DFT results

DFT (r2SCAN) gives T-YTaO4 (I41/a) a formation energy of -3.55 eV/atom. In experiments on YTaO4 (M' monoclinic, P2/c), the formation enthalpy is -2067 kJ/mol, or -3.571 eV/atom (powder, 298 K, oxide melt solution calorimetry with literature oxide enthalpies). r2SCAN+rVV10 predicts that W2MoO2Br11 (P-1) has a formation energy of -0.92 eV/atom. DFT-PBE gives Ta5Si3N (P63/mcm) a formation energy of -0.69 eV/atom. r2SCAN+rVV10 predicts that Rb2CdSiTe4 (I-42m) has a formation energy of -0.75 eV/atom. r2SCAN+rVV10 predicts that Pb(OH)2 (Pna21) has a formation energy of -1.09 eV/atom. Experimentally, Pb(OH)2 (phase not stated) has a formation enthalpy of -515.9 kJ/mol, or -1.069 eV/atom (298 K). r2SCAN+rVV10 gives ilmenite-type LiNbO3 (R-3) a formation energy of -2.80 eV/atom. Experimentally, LiNbO3 (rhombohedral, R3c) has a formation enthalpy of -1342 kJ/mol, or -2.782 eV/atom (powder, 298 K, oxide melt solution calorimetry with thermochemical cycle). r2SCAN+rVV10 predicts that TlPO3 (P-421c) has a formation energy of -2.01 eV/atom. DFT (r2SCAN) gives Co9H (Immm) a formation energy of 0.04 eV/atom. DFT (r2SCAN) gives MnAs2 (Pa-3) a formation energy of -0.25 eV/atom. r2SCAN+rVV10 predicts that Ti3Br8 (C2) has a formation energy of -1.44 eV/atom. DFT (r2SCAN) gives cubic antiperovskite La3AlN a formation energy of -0.88 eV/atom. hybrid DFT (HSE06) predicts that 1T-LiTiS2 has a formation energy of -1.61 eV/atom. DFT (r2SCAN) gives FrCuF3 (C2/c) a formation energy of -2.31 eV/atom. DFT-PBE predicts that Li9Co2Al3 (P4/mmm) has a formation energy of -0.18 eV/atom. DFT (r2SCAN) predicts that Tl2Pb3Se4 (P-3m1) has a formation energy of -0.60 eV/atom. r2SCAN+U predicts that Sr2TiMoO6 (I4/m) has a formation energy of -3.04 eV/atom. r2SCAN+rVV10 predicts that TlLu2AuSe4 (R-3m) has a formation energy of -1.30 eV/atom. DFT (r2SCAN) gives U2CuP3S (P4/nmm) a formation energy of -1.09 eV/atom. r2SCAN+rVV10 predicts that Fe2CoPt (Fm-3m) has a formation energy of -0.16 eV/atom. r2SCAN+rVV10 predicts that Li2Pt(OH)6 (R3) has a formation energy of -1.26 eV/atom. r2SCAN+D3 predicts that AsCl5 (I41/amd) has a formation energy of -0.59 eV/atom. DFT (r2SCAN) gives NaCaIr (F-43m) a formation energy of 0.28 eV/atom. r2SCAN+U gives CoMnFeF6 (Cm) a formation energy of -2.58 eV/atom. DFT (r2SCAN) predicts that RhVO4 (Cmcm) has a formation energy of -1.82 eV/atom.